We ran DFT-PBE on corundum-type vanadium trioxide (+1.5% uniaxial strain along [0001]) and found that its lattice constant a is 4.938 Å, its lattice constant c is 14.55 Å, its density is 4.862 g/cm³, its mean distance to the nearest neighbour is 1.979 Å, its shortest distance from O to its first shell of neighbours is 1.979 Å and its longest distance from O to its first shell of neighbours is 2.093 Å. In experiments on unstrained V2O3 (corundum, R-3c), a = 4.954 Å (X-ray diffraction). In experiments on unstrained V2O3 (karelianite, corundum type, R-3c), the density is 5.016 g/cm³ (X-ray density). When CaZrPd4Bi2 [R-3m] (at 2 GPa) is calculated with DFT-PBEsol, the lattice constant a is 4.745 Å, the lattice constant c is 23.71 Å, the density is 10.51 g/cm³, the mean distance to the nearest neighbour is 2.781 Å, the shortest distance from Zr to its first shell of neighbours is 2.668 Å and the longest distance from Zr to its first shell of neighbours is 2.839 Å. When MoSn4S10 [P-3m1] is calculated with rVV10, the lattice constant a is 3.662 Å, the lattice constant c is 29.14 Å, the density is 4.374 g/cm³, the mean distance to the nearest neighbour is 2.585 Å, the shortest distance from Sn to its first shell of neighbours is 2.601 Å and the longest distance from Sn to its first shell of neighbours is 2.602 Å. We ran DFT-PBEsol on BaAg5 [P6/mmm] (+1.6% biaxial strain in the (0001) plane) and found that its lattice constant a is 5.824 Å, its lattice constant c is 4.482 Å, its density is 8.535 g/cm³, its mean distance to the nearest neighbour is 2.895 Å, its shortest distance from Ba to its first shell of neighbours is 3.363 Å and its longest distance from Ba to its first shell of neighbours is 3.674 Å. Experiment gives unstrained BaAg5 (P6/mmm) a = 5.803, c = 4.612 Å (diffraction). When ordered Hf0.4Zr0.6N [R-3m] is calculated with DFT-PBEsol, the lattice constant a is 3.197 Å, the lattice constant c is 39.38 Å, the density is 10.01 g/cm³ and the mean distance to the nearest neighbour is 2.248 Å. We ran DFT-PBE on an isolated sheet of SnPtSe4 and found that its lattice constant a is 6.566 Å, its lattice constant b is 7.601 Å, its mean distance to the nearest neighbour is 2.560 Å and its height between the outermost atoms is 3.019 Å. We ran PBE+U on Mn2Al4O9 [Pbam] and found that its lattice constant a is 7.530 Å, its lattice constant b is 7.813 Å and its lattice constant c is 6.235 Å. When spinel cobalt gallate is calculated with PBE+U, the lattice constant a is 8.462 Å. Experiment gives CoGa2O4 (Fd-3m) a = 8.323 Å (spinel). When Rh2CoZn5 [P-1] is calculated with DFT-PBE, the lattice constant a is 4.943 Å, the lattice constant b is 6.506 Å and the lattice constant c is 7.732 Å. When an isolated sheet of Mg3CuCl8 is calculated with DFT-PBE, the lattice constant a is 6.239 Å, the lattice constant b is 7.322 Å, the mean distance to the nearest neighbour is 2.462 Å, the height between the outermost atoms is 2.797 Å, the shortest distance from Mg to its first shell of neighbours is 2.487 Å and the longest distance from Mg to its first shell of neighbours is 2.547 Å. We ran DFT (r2SCAN) on C49 hafnium disilicide and found that its lattice constant a is 3.659 Å, its lattice constant b is 14.59 Å, its lattice constant c is 3.640 Å, its density is 8.024 g/cm³, its mean distance to the nearest neighbour is 2.555 Å and its shortest distance from Hf to another atom is 2.692 Å. Measurements on it find a = 3.677, b = 14.55, c = 3.649 Å (X-ray diffraction, on the paper's own axes) and a density of 7.97 g/cm³ (C49). We ran DFT-PBE on an isolated sheet of HfSnSeS3 and found that its lattice constant a is 7.390 Å, its lattice constant b is 13.05 Å, its mean distance to the nearest neighbour is 2.584 Å, its height between the outermost atoms is 3.272 Å, its shortest distance from Sn to its first shell of neighbours is 2.581 Å and its longest distance from Sn to its first shell of neighbours is 2.683 Å. When LiCl [P63mc] is calculated with DFT-PBE, the lattice constant a is 3.922 Å, the lattice constant c is 6.278 Å, the density is 1.683 g/cm³, the mean distance to the nearest neighbour is 2.385 Å, the shortest distance from Cl to its first shell of neighbours is 2.385 Å and the longest distance from Cl to its first shell of neighbours is 2.391 Å. As measured, LiCl (P63mc) has a = 3.852, c = 6.118 Å (film, 223 K, powder X-ray diffraction). As measured, LiCl (rock salt, Fm-3m) has a density of 2.068 g/cm³ (295 K, X-ray density). When ordered In0.75Ga0.25As [P-43m] (+0.8% uniaxial strain along [111]) is calculated with DFT-PBE, the lattice constant a is 6.088 Å, the density is 5.254 g/cm³, the mean distance to the nearest neighbour is 2.583 Å, the shortest distance from In to its first shell of neighbours is 2.671 Å, the longest distance from In to its first shell of neighbours is 2.678 Å and the mean transverse strain is -0.177 %. We ran DFT-PBE on In2NiSn [P3m1] (at 8 GPa) and found that its lattice constant a is 3.233 Å, its lattice constant c is 8.891 Å, its density is 8.398 g/cm³, its mean distance to the nearest neighbour is 2.743 Å, its shortest distance from In to its first shell of neighbours is 2.621 Å and its longest distance from In to its first shell of neighbours is 3.265 Å. We ran DFT-PBEsol on ordered Sn0.5Si0.5C [P-4m2] (+3% biaxial strain in the (110) plane) and found that its lattice constant a is 3.313 Å, its lattice constant c is 4.861 Å, its density is 5.326 g/cm³, its mean distance to the nearest neighbour is 2.005 Å, its shortest distance from Si to its first shell of neighbours is 1.949 Å and its longest distance from Si to its first shell of neighbours is 1.949 Å.